| crystal | space group | case | theory | result | lab value |
|---|---|---|---|---|---|
| wurtzite ZnTe | P63mc | +2.4% biaxial strain in the (0001) plane | PET-OMat-S (machine-learned potential) | volume per atom 30.7 Å³/atom | unstrained ZnTe (P63mc): volume = 27.59 Å³/atom (diffraction) |
| Sn₂Pt₂S₇Te | Cm | shear strain of +3.6% between the [001] and [010] directions | HSEsol | computed minimum vertical band gap 1.369 eV | - |
| In₂AlAs₃ | P6₃mc | - | r2SCAN | computed bandgap 0.71 eV | - |
| Al5NP3Sb | Cm | - | r2SCAN | mean P–neighbor distance (4 nearest neighbors) 2.368 Å | - |